At the DFT-LDA level, a sheet of BN in Fmm2 (5L) shows a theoretical minimum direct band gap of 4.255 eV. Measurements on BN (hexagonal (h-BN), P63/mmc) find a smallest direct gap of 6.45 eV (film, doped, 300 K, photocurrent excitation spectroscopy).
At the GGA-PBEsol level, pyrite-type NiS₂ in Pa3̄ shows a density of states within about 0.4 eV of the Fermi energy of 0.712 states/eV per atom.
At the PET-OMAD-S+D3(BJ) (machine-learned potential) level, Zr_Hf (site 4 of 5) in HfSSe in P3m1 (1 in every 15 substituted) shows a substitution energy E_sub of 0.0 eV.
According to revPBE, the (11-20) surface of ferroelectric LiTaO3 in R3c (5.2 Å film) (remark: doubtful: it includes the strain energy of another functional's geometry) has an E_surf of 0.9 J/m2.
According to GGA-PBE, the (100) face of Al₅P₃Sb₂ in I4̄m2 (slab thickness = 4.1 Å) (remark: doubtful: it includes the strain energy of another functional's geometry) has an E_surf of 0.6 J/m2.
At the PBE+D3(BJ) level, a sheet of γ-InSe in R3m (3L) shows an electron affinity χ of 4.7 eV. As measured, InSe (layered, R3m) has an electron affinity of 4.45 eV (few layers).
At the GGA-PBE level, dhcp La in P63/mmc shows a lattice parameter along the a axis of 3.771 Å, a c-axis length of 12.15 Å, a D_calc of 6.169 g/cc, a mean NN distance of 3.736 Å and a minimum distance between any two atoms of 3.736 Å. Experiment gives it a = 3.77, c = 12.159 Å (double hcp, 298 K) and a density of 6.17 g/cm³ (hcp).
At the GGA-PBE level, GeCSi₂O₈ in P3 shows an E_form of -2.0 eV per atom.